Computed values

crystal, space group, system, functional, remark, result, observed
GdOH, "R-3m, no. 166", -, r²SCAN, -, Debye temperature from elastic constants 399.2 K, -
SrV2O5, Pmmn, -, LDA+U, -, largest local magnetic moment (spin contribution) 0.986 μB, -
potassium niobate, "Pm-3m, no. 221", [001] axis strained uniaxially by +1%, PET-OMAD-S (machine-learned potential), -, average volume per atom 12.8 Å3/atom, unstrained KNbO3 (P4mm): volume = 12.98 Å³/atom (diffraction)
Al2S2Se, "I41md, no. 109", -, PET-OMat-S (machine-learned potential), -, ΔEf -1.01 eV per atom, -
Pb2CdSnTe4, Cmme, -, AM05, doubtful: it includes the strain energy of another functional's geometry, energy relative to the I4/mmm ordering -10.35 meV/atom, -
MnFe4Pt3, "Pm, no. 6", -1% (001) biaxial strain, r²SCAN, -, density of states N(E) averaged over approximately EF ± 0.4 eV 0.666 states/eV per atom; largest local magnetic moment (spin contribution) 3.812 μB; total energy per atom referenced to zero strain 2.774 meV/atom; mean in-plane stress σ∥ (positive = tensile) -3.240 GPa, -
Hf4NiP, "P4/mcc, no. 124", -, PBEsol, -, average volume per atom 17.4 Å3/atom, -
anti-ThCr2Si2-type Gd2BiO2, -, under +3% shear between [100] and [001], PBEsol, -, average nearest-neighbour interatomic distance 2.489 Å; shortest Bi–neighbor distance in the first coordination shell 3.483 Å; longest Bi–neighbour distance in the first coordination sphere 3.940 Å, -